compound, space group, case, functional, remark, computed band gap Eg [eV], lab value
Rb3SbTe3, R3m, -, GW (G0W0 from r2SCAN), -, 2.22, -
WMoCo2, Cmmm, on the lattice of TaMoCo2, LAK, -, 0.00, -
MoNiCuAl, F-43m, -, MS2, -, 0.00, -
NiCuC4N4, Cmcm, -, CAM-B3LYP, -, 7.07, "band gap 2.7 eV (powder, diffuse reflectance edge)"
CuGaSTe, P-3m1, -, HISS+SOC, -, 0.00, -
K2BeGeTe4, I-4, +1% biaxial strain in the (001) plane, DD-r2SCANH, -, 1.82, -
Na2MnSnBr6, R3, -, PBEsol+DMFT, -, 3.19, -
In2Ga2AlN5, R3m, -, HSE06, -, 1.60, -
BeLi2Cl4, I-42m, -, r2SCAN+SOC, -, 6.93, -
TaPt2Ni, I4/mmm, -, HSE06, -, 0.00, -
HfNbSnC, P-3m1, -, HSE06, -, 0.00, -
Ba3V2O8, R-3m, -1.5% uniaxial strain along [1-100], PBE0, -, 6.14, "unstrained Ba3V2O8 (rhombohedral, R-3m): optical gap 4.0 eV (fundamental absorption boundary, optical absorption)"
CsNaMg2As2, P4mm, on the lattice of CsNaMg2P2, M05-2X, -, 3.49, -
Li2BaSnO4, I-42m, -, HSE06, -, 4.35, -
CaLaPdAu, Amm2, -, HSE06, -, 0.00, -
Ga2AlIn5N8, P1, -, r2SCAN, -, 0.90, -
Pb3Sn2S2Se3, R3m, -, HISS+SOC, "doubtful: the cells may differ in a second way, such as a distortion that only some of them made, so their differences needn't come from the stated change", 0.59, -
Ag2CuSiTe4, I-42m, "+3% uniaxial strain along [001], other dimensions held", r2SCAN, -, 0.00, -
Nb2S5, C2/m, -, LDA, -, 0.00, -
Hf4P, Pm-3m, -, HSE06, -, 0.00, -
hafnium oxysulfide (HfOS), P4/nmm, -, HSE06, -, 1.90, -
Ca2SnTe3, Immm, -, MGGAC, -, 1.54, -
Ca2SSe, P4/mmm, -, HSE06, -, 3.20, -
MnFe2Pt, I4/mmm, -, PBEsol, not the ground state, 0.00, -
yttrium tantalate (YTaO4), P2/c, fixed LaTaO4 cell, DD-RSH-CAM+SOC, -, 7.04, "YTaO4 (P2/c): optical gap 5.1 eV (at an unstated temperature, from absorption and luminescence, on a powder)"
ordered Ge1.5Sn0.5O3, R-3, -, PBEsol, -, 0.95, -
Sn2Pb3Se6, C2, fixed Sn2Ge3Se6 cell, WC, -, 0.00, -
HfZrGe2, Pm, -, HSE06, -, 0.00, -
CsRb3K2As2, P3m1, -, HSE06, -, 0.49, -
Y3Cu2Ag, P4/mmm, fixed Y3Au2Ag cell, HISS+SOC, -, 0.00, -
KPdS6Br, P312, -, HSE06, -, 0.00, -
MoSnS4, I-4, -, HSE06, -, 0.27, -